DFT results

Calculations on orthorhombic Ca2ZnTe3 in Immm, #71 with PET-OMAD-S (machine-learned potential) yield an arithmetic mean of the Voigt and Reuss shear moduli of 19.65 GPa, an E_VRH of 51.44 GPa, a ν (Hill average) of 0.309, an isotropic aggregate VP of 3.718 km/s, a transverse sound velocity vt of the polycrystalline aggregate of 1.955 km/s and a Debye characteristic temperature from elastic data of 213.2 K.
With r2SCAN, we obtain for tetragonal ZrTiGe2Se2 in P4mm, #99 (in the ZrTiSi2Se2 lattice) a bulk elastic modulus of 114 GPa.
Calculations on orthorhombic Co5Ni in Cmmm, #65 (+1.6% [100] uniaxial strain) with PBEsol yield a mean atomic volume of 10.4 A^3/atom.
Calculations on orthorhombic Au3Al5 in Pmmm, #47 with EAM (force field) (remark: doubtful: the cell is unstable against strain in DFT) yield an arithmetic mean of the Voigt and Reuss shear moduli of 23.16 GPa, an E_VRH of 64.39 GPa, a ν (Hill average) of 0.390, an isotropic aggregate VP of 3.796 km/s, a transverse sound velocity vt of the polycrystalline aggregate of 1.612 km/s and a Debye characteristic temperature from elastic data of 211.4 K.
With PBEsol, we obtain for trigonal Nb3MoAl2C2 in P3m1, #156 a bulk elastic modulus of 187 GPa.
With PBEsol+U, we obtain for monoclinic Li4Co7O16 in P21, #4 a net magnetization of 0.41 μB per atom.
Calculations on triclinic C10H20MgO12 in P-1, #2 with rVV10 (remark: doubtful) yield a hole eff. mass (directional harmonic avg.) of 4.319 m0.
Calculations on fluorite TiO2 in Fm-3m, #225 with PET-OMat-S (machine-learned potential) yield an arithmetic mean of the Voigt and Reuss shear moduli of 73.29 GPa, an E_VRH of 199.8 GPa, a second-order elastic constant C11 of 574.5 GPa, a second-order elastic constant C12 of 78.47 GPa, a second-order elastic constant C44 of 21.79 GPa and a ν (Hill average) of 0.363. In experiments on TiO2 (P42/mnm), the Poisson's ratio is 0.28 (296 K, purity 99.6%, sample density 4.01 g/cm3). In experiments on TiO2 (phase not stated), the shear modulus is 112 GPa (298 K, isotropic average from single-crystal elastic constants) and the Young's modulus is 280 GPa (typical, dense ceramic).
With PBEsol, we obtain for cubic Mn2IrIn in F-43m, #216 (in the Mn2CoIn lattice) a computed energy gap of 0.00 eV.
With r2SCAN, we obtain for rhombohedral Ga4Al3P6As in R3m, #160 an electron band mass of 0.37 m0.
With r2SCAN, we obtain for tetragonal Ga2AlP2As in I4/mmm, #139 a mean atomic volume of 17.2 A^3/atom.
With WC, we obtain for tetragonal V5MnFe4 in P4/mmm, #123 (remark: doubtful: it includes the strain energy of another functional's geometry) an enthalpy of formation of -0.09 eV per atom.
Calculations on HfVSn2S8 in P3m1 (-0.5% biaxial strain in the (0001) plane) with rev-vdW-DF2 yield a net magnetization of 0.08 μB per atom.
Calculations on orthorhombic MoReS4 in Pmmn, #59 with rVV10 yield a frequency of the lowest Γ-point optical mode (negative values denote imaginary frequencies) of 26.71 1/cm.
With PBEsol, we obtain for Pr2Fe2O3Se2 in I4/mmm (+1.5% biaxial strain in the (001) plane) (remark: doubtful) a D(E) averaged from about 0.2 eV below to about 0.2 eV above EF of 2.119 states/eV per atom.
Calculations on rhombohedral AlB3As4 in R3m, #160 (+1% [1-100] uniaxial strain) with GFN1-xTB (tight binding) yield a computed energy gap of 0.00 eV.
With PET-OMat-S (machine-learned potential), we obtain for B2 Mo0.5W0.5 in Pm-3m, #221 a mean atomic volume of 16.0 A^3/atom.
With HSE06+D3, we obtain for C4H16B5NO11 in P1 (-1.5% biaxial strain in the (001) plane) a mean atomic volume of 9.0 A^3/atom. In the lab, unstrained C4H16B5NO11 (P1) shows a volume of 9.50 Å³/atom (120 K, diffraction).
Calculations on Bi2MoO6 in I-42m with PBEsol+SOC yield an electron band mass of 0.81 m0.
Calculations on Al5BNP3As2 in Pm (+1% biaxial strain in the (100) plane) with r2SCAN yield an E_strained − E_unstrained of 2.175 meV per atom and an average in-plane stress (σxx + σyy)/2 (tensile > 0) of 1.967 GPa.
With PBEsol, we obtain for cubic Ti4CuTe8 in F-43m, #216 a frequency of the lowest Γ-point optical mode (negative values denote imaginary frequencies) of 68.06 1/cm.
Calculations on monoclinic V2RuIrRh8 in C2/m, #12 with HSE12s yield a computed energy gap of 0.00 eV.
With r2SCAN, we obtain for monoclinic Ta2Nb7 in C2/m, #12 (pressurized to 4 GPa) a density of 10.58 g/cm³, an average nearest-neighbour interatomic distance of 2.810 Å, a minimum first-shell distance around Nb of 2.796 Å, a distance from niobium to the furthest atom in its first coordination sphere of 3.333 Å and a relative change in volume ΔV/V0 of -2.107 %.
Calculations on rhombohedral Nb2VCr2N5 in R3m, #160 with PBEsol yield an enthalpy of formation of -0.93 eV per atom.
Calculations on trigonal Ti2W2SSe7 in P3m1, #156 with GFN1-xTB (tight binding) (remark: doubtful: it relaxed to a cell whose proportions differ from the given one's by over 8%) yield a mean atomic volume of 18.5 A^3/atom.
Calculations on Ir4AgCu in Amm2 with PET-OMat-S (machine-learned potential) (remark: without LO-TO splitting) yield a highest optical phonon frequency at Γ of 211 1/cm.
Calculations on trigonal ordered Al0.875In0.125As in P-3m1, #164 with HSE03 yield a computed energy gap of 0.00 eV.
Calculations on trigonal Ca3Au2Hg2Sb4 in P-3m1, #164 with MACE-MPA-0 (machine-learned potential) yield a second-order elastic constant C44 of 1.20 GPa and a ν (Hill average) of 0.416.
Calculations on rhombohedral HgInAsSe in R3m, #160 with PET-OMat-S (machine-learned potential) yield a mean atomic volume of 30.3 A^3/atom.
Calculations on Nb2Se in P4/nmm (+1% biaxial strain in the (001) plane) with rev-vdW-DF2 yield a D(E) averaged from about 0.2 eV below to about 0.2 eV above EF of 0.626 states/eV per atom.
With rev-vdW-DF2, we obtain for BTe in Fmm2 (+1.12% shear strain between [010] and [100]) (remark: doubtful) a hole eff. mass (directional harmonic avg.) of 0.285 m0.
Calculations on tetragonal BaLa2PdO5 in P4/mbm, #127 with HSE06 yield an enthalpy of formation of -2.81 eV per atom.